First-principles data

GGA-PBE run on YGaN2 [P-4m2, No. 115] finished: bulk modulus = 125 GPa
GGA-PBEsol run on D022 TaAl3 finished: bulk modulus = 139 GPa
PET-OMAD-S (machine-learned potential) run on Al3Cu [Pm-3m, No. 221] finished: bulk modulus = 85 GPa
PET-OMat-S (machine-learned potential) run on TiAgAl2 [P-6m2, No. 187] finished: bulk modulus = 108 GPa
GGA-PBEsol run on Cu3AgBr4 [Pm-3m, No. 221] finished: bulk modulus = 62 GPa
PBE+D3(BJ) run on brucite MgH2O2 [P-3m1, No. 164] finished: bulk modulus = 57 GPa [lab value: bulk modulus = 39.6 GPa (brucite)]
GGA-PBEsol run on Pt finished: bulk modulus = 290 GPa [lab value: bulk modulus = 277 GPa (298 K)]
GGA-PBEsol run on tetragonal PdO [P4_2/mmc, No. 131], at 10 GPa finished: bulk modulus = 229 GPa
GGA-PBEsol run on B4C3 [R-3m, No. 166] finished: bulk modulus = 299 GPa
GGA-PBEsol run on antifluorite Rb2Te [Fm-3m], -1% uniaxial strain along [001] finished: bulk modulus = 13 GPa
GGA-PBEsol run on rock salt TiC [Fm-3m, No. 225] finished: bulk modulus = 269 GPa [lab value: bulk modulus = 242 GPa (rock-salt)]
GGA-PBEsol run on HfZrCN [P3m1, No. 156] finished: bulk modulus = 249 GPa
PBE+D3 run on RbO2 [I4/mmm, No. 139] finished: bulk modulus = 18 GPa
GGA-PBEsol run on Ti2Fe [I4/mcm, No. 140] finished: bulk modulus = 157 GPa
MACE-MPA-0 (machine-learned potential) run on TaVW2 [P4/mmm, No. 123] finished: bulk modulus = 283 GPa
MACE-MPA-0 (machine-learned potential) run on HfTaC2 [P4/mmm, No. 123] finished: bulk modulus = 329 GPa
GGA-PBE run on NaCl-type BaS finished: bulk modulus = 42 GPa [lab value: bulk modulus = 55.1 GPa (powder, isothermal, pressure derivative assumed 5.5, static compression)]
GGA-PBEsol run on Ti2VCN2 [I4/mmm, No. 139] finished: bulk modulus = 303 GPa
PET-MAD-S 1.6 (machine-learned potential) run on RhIrAgCu [P3m1] finished: bulk modulus = 173 GPa
GGA-PBE run on CoRuAl2 [P4/mmm], 1 + 1 superlattice finished: bulk modulus = 189 GPa
EAM (force field) run on MoTaW2 [P4/mmm, No. 123] finished: bulk modulus = 265 GPa
GGA-PBEsol run on antifluorite Li2Se [Fm-3m] finished: bulk modulus = 35 GPa
PET-OMAD-S (machine-learned potential) run on BPSe4 [I-4] finished: bulk modulus = 28 GPa
GGA-PBEsol run on α-LiAlO2 [R-3m, No. 166] finished: bulk modulus = 149 GPa
GGA-PBEsol run on SrLa3 [Pm-3m, No. 221] finished: bulk modulus = 23 GPa
GGA-PBEsol run on LiPd2Sn [Fm-3m, No. 225] finished: bulk modulus = 127 GPa
r²SCAN run on NbMo3 [P2/m, No. 10] finished: bulk modulus = 248 GPa
GGA-PBEsol run on beta-SiC, -0.8% uniaxial strain along [110] finished: bulk modulus = 227 GPa [lab value: unstrained SiC (zinc blende (3C, beta), F-43m): bulk modulus = 225 GPa (quoted earlier experiment)]
PET-OMAD-S (machine-learned potential) run on Ga3NAs2 [I-4m2, No. 119] finished: bulk modulus = 89 GPa
GGA-PBEsol run on Au2PdIn [P3m1, No. 156] finished: bulk modulus = 135 GPa
GGA-PBEsol run on TiSi2C3 [I-4m2] finished: bulk modulus = 200 GPa
GGA-PBEsol run on B2 NiAl finished: bulk modulus = 174 GPa [lab value: bulk modulus = 166 GPa]